In the lab, TlSe (I4/mcm) shows a band gap of 0.74 eV (298 K). With B3LYP, we obtain for tetragonal TlSe a theoretical band gap of 1.6 eV.

As measured, Ca2MgSi2O7 (P-421m) has a = 7.843, c = 5.01 Å (melilite, 298 K, X-ray diffraction). Calculations on tetragonal Ca2MgSi2O7 (P-421m) with AM05 yield a lattice constant a of 7.842 Å and a lattice constant c of 5.004 Å.

In experiments on CuMnO2 (C2/m), the bulk modulus is 116 GPa (monoclinic distorted delafossite, powder, synchrotron XRD in diamond anvil cell). Calculations on crednerite CuMnO2 with revPBE, Reuss's bound, as under hydrostatic pressure yield a bulk modulus of 68 GPa.

When BiSCl (Pnma) is measured, the volume is 25.79 Å³/atom (diffraction). Calculations on demicheleite-(Cl) (BiSCl) (Pnma) with DFT-PBEsol yield a volume of 25 Å³/atom.